{"formula": "GeIn₃SbSe₇", "sg": "P3m1", "case": "neutral Vac_Se (site 4 of 7), 36 atoms per supercell", "xc": "HSE", "theoretical widest gap near the Fermi level [eV]": 0.342}
{"formula": "orthorhombic copper germanium selenide", "case": "(100) surface, 6.0 Å slab", "xc": "PBE+D3(BJ)", "remark": "doubtful: it includes the strain energy of another functional's geometry", "surface energy [J/m2]": 0.56}
{"formula": "Cr₃S₄", "sg": "C2/m", "case": "(001) surface, 10.4 Å slab", "xc": "GGA-PBEsol", "remark": "not the ground state", "surface energy [J/m2]": 1.54}
{"formula": "manganese(II) selenide", "sg": "P6₃/mmc", "case": "(101̄0) surface, 13.1 Å slab", "xc": "GGA-PBEsol", "remark": "not the ground state", "theoretical band gap [eV]": 0.00, "experiment": "bulk MnSe (NaCl type, Fm-3m): band gap 2.5 eV"}
{"formula": "SiO2", "sg": "I41/amd", "case": "(100) surface, 7.1 Å film", "xc": "GGA-PBE", "electron affinity [eV]": 2.92, "experiment": "SiO2 (amorphous): electron affinity 0.9 eV (298 K)"}
{"formula": "Hf₂CN", "sg": "R3̄m", "case": "(101̄0) surface, 5.5 Å slab", "xc": "PW91", "work function [eV]": 3.99}
{"formula": "aluminum monoxycarbide", "sg": "P6̄m2", "case": "(112̄0) surface, 3.4 Å slab", "xc": "LDA", "surface energy [J/m2]": 1.36}
{"formula": "ordered Zn₀.₂₅Cd₀.₇₅Te", "sg": "P4̄3m", "case": "neutral Hᵢ, relative to the pure elements, supercell of 32 atoms", "xc": "PBE+D3", "remark": "doubtful: it includes the strain energy of another functional's geometry", "defect formation energy [eV]": 2.18}
{"formula": "Fe₂Ni₃", "sg": "C2/m", "case": "(100) surface, 10.6 Å slab", "xc": "LDA", "mean distance to the nearest neighbour [Å]": 2.380, "distance between the film's outermost nuclei [Å]": 9.607, "shortest distance between two atoms [Å]": 2.354}
{"formula": "Nb₅SiC₆", "sg": "P31m", "xc": "MACE-MPA-0 (machine-learned potential)", "bulk modulus [GPa]": 228}
{"formula": "YSc2N3", "sg": "Immm", "case": "(010) surface, 4.7 Å film", "xc": "GLLB-SC", "theoretical smallest direct gap [eV]": 1.987}
{"formula": "BaMn2As2", "sg": "I4/mmm", "case": "neutral Mn vacancy, 25-atom cell", "xc": "GGA-PBEsol", "mean outward shift of the defect site's first shell of neighbours [Å]": -0.091, "largest shift of a host atom [Å]": 0.113}
{"formula": "wurtzite BP", "sg": "P63mc", "xc": "LDA", "volume [Å³/atom]": 11.3, "experiment": "BP (F-43m): volume 11.68 Å³/atom (diffraction)"}
{"formula": "BiSbSeTe2", "case": "sheet", "xc": "HSE", "remark": "doubtful", "electron affinity [eV]": 4.52}
{"formula": "ordered Cd₀.₅Hg₀.₅S₀.₅Se₀.₅", "sg": "R3m", "case": "(112̄0) surface, 8.6 Å slab", "xc": "r²SCAN", "electron affinity [eV]": 4.52}
{"formula": "Li₄NF", "sg": "I4₁/a", "case": "(001) surface, 7.4 Å slab", "xc": "GGA-PBEsol", "electron affinity [eV]": 1.53}
{"formula": "LaY", "sg": "P3m1", "case": "(112̄0) surface, 7.4 Å slab", "xc": "r²SCAN", "density of states within about 0.2 eV of the Fermi level [states/eV per atom]": 1.717}
{"formula": "orthorhombic germanium monosulfide", "sg": "Pnma", "case": "two-dimensional crystal, 1 ML", "xc": "rSCAN", "electron affinity [eV]": 3.33, "experiment": "GeS (Pnma): electron affinity 4.11 eV (photoemission ionisation energy minus band gap)"}
{"formula": "ordered Ta₀.₂₅Nb₀.₇₅Ru", "case": "(010)-oriented film, thickness ≈ 12 Å, indices referred to the ordered cell, W substituted for the outermost Nb", "xc": "rev-vdW-DF2", "density of states within about 0.2 eV of the Fermi level [states/eV per atom]": 0.866}
{"formula": "ordered Mg₀.₅Cd₀.₅ZnSiO₄", "sg": "C2", "xc": "MACE-MPA-0+D3(BJ) (machine-learned potential)", "remark": "doubtful: it relaxed to a cell whose proportions differ from the given one's by over 8%", "energy of formation [eV/atom]": -2.33}
{"formula": "titania-II", "case": "(100) surface, 6.9 Å slab", "xc": "GGA-PBE", "ionization energy [eV]": 7.80, "experiment": "TiO2 (phase not stated): ionisation energy 7.3 eV"}
{"formula": "MoCrO₄", "sg": "Cmmm", "xc": "GGA-PBE", "remark": "not the ground state", "theoretical band gap [eV]": 0.00}
{"formula": "TiWSi₄", "sg": "F222", "case": "neutral Vac_W, relative to the pure elements, supercell of 36 atoms", "xc": "LAK", "remark": "doubtful: it includes the strain energy of another functional's geometry", "defect formation energy [eV]": 2.90}
{"formula": "GeSb2STe3", "sg": "R3m", "case": "sheet, 1 layer", "xc": "LDA", "energy of formation [eV/atom]": -0.09}